DFT results

silver(I) iodide (P6_3/mmc, no. 194)
functional: r²SCAN+rVV10
V/N: 28.2 Å^3/atom
experiment: AgI (P6mm): volume = 34.45 Å³/atom (diffraction)

SrThRu4 (P-3m1, no. 164), (0001) surface
functional: PBE
surface formation energy: 0.78 J/m²